{"formula": "HfInNTi", "sg": "P-3m1, No. 164", "xc": "r2SCAN+D3(BJ)-ATM", "volume [Å³/atom]": 15.4}
{"formula": "CsF6RbTe", "sg": "P3, No. 143", "case": "-0.5% (0001) biaxial strain", "xc": "r2SCAN+SOC", "volume [Å³/atom]": 18.7}
{"formula": "Al3Cu3NbTa", "sg": "P4mm, No. 99", "xc": "r2SCAN+SOC", "volume [Å³/atom]": 14.6}
{"formula": "AgPt4Ti5", "sg": "Pmmm, No. 47", "xc": "DFT-r2SCAN", "volume [Å³/atom]": 15.5}
{"formula": "CoFe2Ge", "sg": "P4/mmm, No. 123", "case": "-1% (100) biaxial strain", "xc": "HISS", "volume [Å³/atom]": 12.9}
{"formula": "AsHfP2Ta2", "sg": "Amm2, No. 38", "xc": "DFT-PBEsol", "volume [Å³/atom]": 16.7}
{"formula": "AlBP2", "sg": "P3m1, No. 156", "case": "at 1.5 GPa", "xc": "TM", "volume [Å³/atom]": 15.5}
{"formula": "Au4Si", "sg": "Im-3m, No. 229", "xc": "DFT (LDA)", "volume [Å³/atom]": 18.7}
{"formula": "h-BN", "sg": "P63/mmc", "case": "-0.75% uniaxial strain along [1-100]", "xc": "GFN1-xTB (tight binding)", "volume [Å³/atom]": 9.3, "measured": "unstrained BN (P63/mmc): volume = 9.04 Å³/atom (diffraction)"}
{"formula": "Cd2HgS2Te", "sg": "I-4m2, No. 119", "xc": "r2SCAN+rVV10", "volume [Å³/atom]": 28.2}
{"formula": "BaSrPd2Ag", "sg": "C2", "xc": "AM05", "volume [Å³/atom]": 24.8}
{"formula": "CaTe", "sg": "P63/mmc, No. 194", "case": "+0.5% axial strain in the [1-100] direction", "xc": "vdW-DF3-opt1", "volume [Å³/atom]": 31.7, "measured": "unstrained CaTe (Fm-3m): volume = 31.93 Å³/atom (diffraction)"}
{"formula": "SrPtAgGe2", "sg": "F222", "xc": "DFT-HSE06", "volume [Å³/atom]": 20.6}
{"formula": "BrH2La", "sg": "R-3m, No. 166", "case": "at 4.5 GPa", "xc": "r2SCAN+D3(BJ)", "volume [Å³/atom]": 16.8}
{"formula": "C2MoSi", "sg": "P3m1, No. 156", "xc": "r2SCAN+SOC", "volume [Å³/atom]": 11.5}
{"formula": "AlInNi2Pt2Ti2", "sg": "P-4m2, No. 115", "case": "at 6 GPa", "xc": "DFT-PBEsol", "volume [Å³/atom]": 14.0}
{"formula": "Ca2LaRuSr", "sg": "P4/mmm, No. 123", "xc": "r2SCAN+rVV10", "volume [Å³/atom]": 35.7}
{"formula": "Zr4CuPdAs6", "sg": "I-42m", "xc": "DFT-r2SCAN", "volume [Å³/atom]": 18.7}
{"formula": "S7SeW3Zr", "sg": "P3m1, No. 156", "xc": "vdW-DF3-opt1", "volume [Å³/atom]": 18.7}
{"formula": "CCaLa2Sn", "sg": "P4/mmm, No. 123", "xc": "PET-OMAD-S (machine-learned potential)", "volume [Å³/atom]": 26.4}
{"formula": "FrScTe2", "sg": "P63/mmc", "xc": "DFT-PBEsol", "volume [Å³/atom]": 35.1}
{"formula": "pyrite-type PtSb2", "sg": "Pa-3", "xc": "DFT-r2SCAN", "volume [Å³/atom]": 22.9, "measured": "volume = 22.28 Å³/atom (diffraction)"}
{"formula": "GeO6SiSn", "sg": "P312, No. 149", "case": "-4.5% (0001) biaxial strain", "xc": "DFT-PBEsol", "volume [Å³/atom]": 9.2}
{"formula": "NiCuSb2", "sg": "P-3m1", "case": "-2% biaxial strain in the (11-20) plane", "xc": "rev-vdW-DF2", "volume [Å³/atom]": 18.7, "measured": "unstrained NiCuSb2 (P-3m1): volume = 18.26 Å³/atom (diffraction)"}